Simulation summary

PBEsol gives MgZnO2 (P3m1) (+3% biaxial strain in the (11-20) plane) a static dielectric constant κ of 8.1.
rev-vdW-DF2 gives CuInSn (I4mm) an atomic volume of 21.0 Å³ per atom.
PBEsol gives CuPt-ordered InP₀.₅As₀.₅ (remark: doubtful) a G_H of 28.31 GPa, a Hill Young's modulus E_H of 73.27 GPa, a C11 of 103.4 GPa, a C12 of 42.27 GPa, a C13 of 33.04 GPa and a C33 of 110.1 GPa.
PET-OMat-S (machine-learned potential) predicts that Al₂GaN₃ (No. 156) (under biaxial strain of +0.75% in the (101̄0) plane) has a total energy per atom referenced to zero strain of 1.460 meV per atom and a half-trace of the in-plane stress tensor (compression negative) of 2.865 GPa.
rev-vdW-DF2 predicts that AlBN₂ (No. 25) (P = 4.5 GPa) has a computed band gap E_g of 2.50 eV.
PBE gives FePd₃ (No. 221) (with the lattice vectors of Ni₃Fe) an average nearest-neighbour interatomic distance of 2.504 Å and a mean bond length between the Pd site and its 12 nearest neighbours of 2.504 Å.
PBE gives ZrPbO₂Se (No. 99) (under biaxial strain of +1% in the (100) plane) a c-axis length of 6.221 Å, a mass density of 6.699 g cm⁻³, an average nearest-neighbour interatomic distance of 2.308 Å, a shortest center-to-vertex distance in the Se coordination polyhedron of 2.615 Å, a longest Se bond length in the first coordination shell of 2.615 Å and an ε_⊥ (normal to the (100) plane) of -0.788 %.
rVV10 predicts that Mo3CrS4Se4 (P3m1) has an atomic volume of 19.5 Å³ per atom.
MACE-MPA-0 (machine-learned potential) gives TiRuHf₂O₈ (No. 21) (remark: without LO-TO splitting) a maximum zone-center phonon frequency (no LO-TO splitting) of 741 cm-1.
LDA predicts that CrFeCoAg (F-43m) (on the lattice of CrFeCoZn) (remark: doubtful: the cells may be in different spin or electronic states, so their differences needn't come from the stated change) has a maximum site-projected spin moment of 2.179 μB.
PBEsol predicts that ordered PbZr₀.₅Ti₀.₅O₃ (No. 25) (+1.5% strain along the [100] axis, no transverse cell relaxation) has an average nearest-neighbour interatomic distance of 2.035 Å, a shortest center-to-vertex distance in the Zr coordination polyhedron of 1.966 Å and a longest Zr bond length in the first coordination shell of 2.308 Å.
HSE06 gives SnIn₂CuO₆ (No. 187) a maximum site-projected spin moment of 0.769 μB.
r2SCAN gives ZnFeC₂O₆ (No. 2) a magnetic moment per atom of 0.40 Bohr magnetons per atom.
PBE gives AuGaIn₂Sb₄ (No. 160) a computed band gap E_g of 0.00 eV.
GFN1-xTB (tight binding) gives ordered In₀.₇₅Ga₀.₂₅N (No. 8) (under biaxial strain of -1.2% in the (100) plane) a total energy per atom referenced to zero strain of 2.192 meV per atom and a half-trace of the in-plane stress tensor (compression negative) of -1.845 GPa.
PBE gives CsCl-type GdCd (Pm-3m) a N(E) within ~0.2 eV of E_F of 1.054 states/eV per atom, a mean Fermi velocity ⟨v_F⟩ of 3.110 10⁵ m/s, a degree of spin polarisation around E_F of 9.42 % and a maximum site-projected spin moment of 7.169 μB.
LDA predicts that CoNi7SiGe7 (Cm) (remark: doubtful: the average over energy may be far from the value at the Fermi level itself, and can even change the other way) has a N(E) within ~0.4 eV of E_F of 0.320 states/eV per atom.
r2SCAN+rVV10 gives perovskite YGaO3 (Pnma) an electron band mass of 0.47 m_e.
RPBE predicts that NbTaCrC₃ (No. 38) (AFM stacking of FM (100) layers) has a N(E) within ~0.4 eV of E_F of 0.362 states/eV per atom and a maximum site-projected spin moment of 1.906 μB.
PBEsol predicts that TaLaCd₂N₄ (No. 119) (P = 3 GPa) has a N(E) within ~0.2 eV of E_F of 0.069 states/eV per atom.
PET-MAD-S 1.6 (machine-learned potential) predicts that In₄NP₃ (No. 160) has a heat of formation of -0.19 eV atom⁻¹.
HSE06@PBE gives In₂Na₂GeS₆ (No. 9) (+1.6% strain along the [001] axis, no transverse cell relaxation) a computed band gap E_g of 3.37 eV. Measurements on unstrained In2Na2GeS6 (Cc) find a band gap of 3.17 eV (powder, 298 K, UV-vis diffuse reflectance).
r2SCAN predicts that rock-salt magnesium oxide (P = 9 GPa) has a T_m of 3954 K. As measured, MgO (face-centred cubic, Fm-3m) at ambient pressure has a melting point of 2800 °C.
LAK predicts that BiNbO₄ (bismuth niobate) (No. 65) (remark: doubtful: it includes the strain energy of another functional's geometry) has a heat of formation of -2.22 eV atom⁻¹.